DFT results

When AlCo2ScC (space group Cmcm, no. 63) is calculated with DFT-r2SCAN, the volume per atom is 12.5 Å³ per atom.
We ran DFT-r2SCAN on Zn2MgNa2Se4 (space group C2/m, no. 12) and found that its volume per atom is 22.7 Å³ per atom.
We ran r²SCAN+U+rVV10 on MnTl6I8 (space group P-31m, no. 162) and found that its volume per atom is 39.6 Å³ per atom.
We ran DFT-r2SCAN on Zn5Pd2 (space group C2/c, no. 15) and found that its volume per atom is 14.0 Å³ per atom.
When NbVCoPt (space group Pmmm) is calculated with DFT-r2SCAN, the volume per atom is 14.2 Å³ per atom.
When C11H13N5O6 (space group P-1, no. 2) is calculated with r²SCAN+rVV10, the volume per atom is 9.4 Å³ per atom.
When Pd3Ca2Sb (space group R-3m, no. 166) is calculated with DFT-r2SCAN, the volume per atom is 20.2 Å³ per atom.
When WVCu6Se8 (space group F-43m, no. 216) is calculated with DFT-r2SCAN, the volume per atom is 22.2 Å³ per atom.
We ran DFT-r2SCAN on Ga7Pt2Sc (space group I4/mmm, no. 139) and found that its volume per atom is 17.3 Å³ per atom.
We ran DFT-r2SCAN on PuSc2AgO8 (space group C2/m, no. 12) and found that its volume per atom is 12.8 Å³ per atom.
We ran r²SCAN+rVV10 on PaCsTe2Cl (space group P21/m, no. 11) and found that its volume per atom is 39.8 Å³ per atom.
In the lab, C8H9ClN4O (P-1) shows a volume of 9.90 Å³/atom (120 K, diffraction). When C8H9ClN4O (space group P-1, no. 2) is calculated with r²SCAN+rVV10, the volume per atom is 9.5 Å³ per atom.
When Zn2MgBa3 (space group P4/mmm, no. 123) is calculated with DFT-r2SCAN, the volume per atom is 36.4 Å³ per atom.
We ran r²SCAN+rVV10 on C14H10HgN6S2 (space group C2/c) and found that its volume per atom is 12.2 Å³ per atom.
We ran DFT-r2SCAN on NaAlH2 (space group Pm) and found that its volume per atom is 15.5 Å³ per atom.
When NiIr3 (space group P-6m2) is calculated with DFT-r2SCAN, the volume per atom is 13.5 Å³ per atom.